compound	symmetry	system	theory	remark	result	lab value
cubic cadmium monosulfide	F$\bar{4}$3m	(111) plane strained biaxially by -1.5%	PBE	without LO-TO splitting	top optical phonon 224 cm⁻¹	CdS (F-43m): highest zone-centre phonon 246 cm⁻¹ (film, 4.1 nm, 100 K, in situ resonant Raman)
Zr5CuPb3	P63/mcm	-	PBE	-	volume 22 Å³ per atom	-
Ruddlesden–Popper Ba$_{3}$Zr$_{2}$O$_{7}$	-	-	MACE-MPA-0 (machine-learned potential)	-	energy of formation -3.3 eV per atom	-
Sn$_{3}$SiGe$_{4}$	P3m1	(11$\bar{2}$0) plane strained biaxially by -1%	PBE	-	energy relative to the unstrained cell 0.751 meV/atom; mean in-plane stress, positive in tension -0.621 GPa	-
LuTaO$_{4}$ (lutetium orthotantalate)	I$\bar{4}$m2	-	MACE-MPA-0 (machine-learned potential)	-	bulk modulus 170 GPa	-
TlGaP$_{2}$	R3m	-	PBE+D4	-	energy of formation -0.1 eV per atom	-
WMo2ReS8	Pmm2, no. 25	-	optB88-vdW	-	energy of formation -0.9 eV per atom	-
CdZnSSe	P3m1	(0001) plane strained biaxially by -2.4%	PBE	-	lattice constant a 4.021 Å; lattice constant c 6.873 Å; density 4.984 g/cm³; mean distance to the nearest neighbour 2.423 Å; shortest distance from S to its first shell of neighbours 2.344 Å; longest distance from S to its first shell of neighbours 2.528 Å	-